First-principles data

DFT-PBEsol gives K3TaSeTe3 in R3m (ε_[0001] = +1%, uniaxial) an atomic volume of 36.5 Å3/atom. EAM (force field) predicts that AgAuAl in Cmcm (remark: doubtful: it relaxed to a cell whose proportions differ from the given one's by over 8%) has a total-energy difference E − E(ordered Fmm2) of -8.851 meV/atom. DFT-r2SCAN predicts that Mg2SnZnO4 in P2/m (under an applied pressure of 16 GPa) has an atomic volume of 10.3 Å3/atom. DFT-PBEsol gives Ce2FeGe4 in Amm2 (ε_[100] = -2%, uniaxial) an a of 4.037 Å, a lattice constant b of 4.168 Å, a cell length c of 16.02 Å, a D_calc of 7.718 g/cm³, a nearest-neighbor distance averaged over all atoms of 2.554 Å and a distance from iron to the closest atom in its first coordination shell of 2.303 Å. DFT-PBEsol gives BaTa2S6 in C2/m ((100) plane strained biaxially by +2%, remaining dimensions unchanged) a CBM effective mass of 0.81 m0. rSCAN gives WTi2Al3 in Amm2 (uniaxial ε_[001] = +2.4%, ε⊥ = 0) a density of states within about 0.2 eV of the Fermi energy of 0.657 states/eV per atom. DFT-PBEsol gives α-NbO2 in I41/a ((001) plane strained biaxially by +1%, remaining dimensions unchanged) a calculated electronic band gap of 0.35 eV. Measurements on unstrained NbO2 (I41/a) find a band gap of 0.88 eV. DFT-r2SCAN predicts that Sr2Pd4As3Pb in P-4m2 (biaxially strained by -2.25% in the (110) plane) (remark: doubtful) has a strain energy per atom of 7.430 meV/atom. DFT (LDA) predicts that C in I4/mmm has an atomic volume of 6.6 Å3/atom. Measurements on C (Fd-3m) find a volume of 5.67 Å³/atom (diffraction). DFT-PBEsol predicts that Cu2Cr3VS8 in R-3m has a net magnetization of 0.64 μ_B/atom. DFT-r2SCAN gives CuGa4AlTe8 in P-42m a ΔEf of -0.41 eV atom⁻¹. GW (G0W0 from r²SCAN) gives AlSe in Pnnm a calculated minimum direct energy gap of 2.801 eV and an optical transition energy (median) of 6.044 eV. BLYP gives ScO2 in C2/m (remark: doubtful) a direction-averaged hole mass mh (harmonic mean) of 2.422 m0. DFT-PBEsol predicts that SrIn2SnO6 in R-3 has an atomic volume of 15.5 Å3/atom. rev-vdW-DF2 predicts that HfSn2S2Te2Se2 in C2/m has a calculated electronic band gap of 0.00 eV. DFT-HSE06 gives CsFeSb in P4/nmm a net magnetization of 0.00 μ_B/atom. r²SCAN+D3(BJ) predicts that 21H-SiC in P3m1 (biaxially strained by -1.5% in the (0001) plane) has a calculated electronic band gap of 1.89 eV. In experiments on unstrained SiC (6H, P63mc), the band gap is 2.86 eV (300 K). PET-MAD-S 1.6 (machine-learned potential) predicts that Ag2CdSiS2Se2 in C2 has an atomic volume of 23.8 Å3/atom. SOGGA11 gives Li6Cu2In in Immm (using the Cu2Au6In cell parameters) (remark: doubtful: it relaxed to a cell whose proportions differ from the given one's by over 8%) a density of states within about 0.2 eV of the Fermi energy of 0.462 states/eV per atom. DFT-PBEsol predicts that HfCr3N2 in P4mm (remark: doubtful) has a lowest optical phonon frequency at Γ (imaginary shown as negative) of 132.7 1/cm. DFT-HSE06 gives CoVAl in I4mm a density of states within about 0.2 eV of the Fermi energy of 0.524 states/eV per atom and a Fermi velocity averaged over the Fermi surface of 4.075 10⁵ m/s. DFT-PBEsol gives Zn3STe2 in P1 a CBM effective mass of 0.09 m0. DFT-PBEsol predicts that CaAuGe2 in Cmcm has a density of states within about 0.2 eV of the Fermi energy of 0.361 states/eV per atom. OFR2 predicts that PtNi7 in P-6m2 (remark: doubtful: it includes the strain energy of another functional's geometry) has a ΔEf of 0.01 eV atom⁻¹.